Calculated properties

At the MS-B86bl level, BeMg$_{3}$Se$_{4}$ (space group I$\bar{4}$2m) shows a volume of 24.4 Å³ per atom.
According to r²SCAN+SOC, Zr8CuRuRh2 (space group I4/mmm) has a volume of 19.2 Å³ per atom.
According to HSE06, NbZn2Al (space group P4/mmm) has a volume of 15.2 Å³ per atom.
At the OFR2 level, TiMnNiAl (space group F$\bar{4}$3m) shows a volume of 12.3 Å³ per atom.
According to HSE06, Zr$_{2}$NiPb (space group P2$_{1}$/m) has a volume of 20.5 Å³ per atom.
According to r²SCAN, Al2STe2 (space group Imm2) (remark: doubtful: two programs disagree under PBEsol) has a volume of 29.6 Å³ per atom.
At the r²SCAN level, Zr6AuP2 (space group P-62m) shows a volume of 19.7 Å³ per atom.
According to rVV10, Ti$_{3}$MoSi$_{2}$ (space group Fmm2) ([010] axis strained uniaxially by +2%) has a volume of 15.5 Å³ per atom.
According to PBEsol, B$_{2}$NP (space group Pmn2$_{1}$) has a volume of 8.6 Å³ per atom.
According to PBEsol, WRu$_{2}$Cu (space group Fm$\bar{3}$m) has a volume of 13.6 Å³ per atom.
According to r²SCAN, EuMg2As2 (space group #164) has a volume of 24.1 Å³ per atom.
According to r²SCAN0+SOC, LiZrAsO$_{5}$ (space group C2/c) has a volume of 13.2 Å³ per atom.
According to PBEsol, SrNi$_{2}$As$_{2}$ (space group I4/mmm) has a volume of 17.1 Å³ per atom.
At the GFN1-xTB (tight binding) level, cubic titanium disulphide (space group Fd$\bar{3}$m) shows a volume of 18.8 Å³ per atom. In experiments on TiS2 (C2/m), the volume is 39.12 Å³/atom (diffraction).
At the MACE-MPA-0 (machine-learned potential) level, FeAuF$_{6}$ (space group R$\bar{3}$) (ε$_{biax}$ = +0.8% in the (10$\bar{1}$0) plane) shows a volume of 14.8 Å³ per atom.
At the PBEsol level, S1 Se1 Te4 Zn6 (space group I222) (-0.8% (010) biaxial strain) shows a volume of 22.7 Å³ per atom.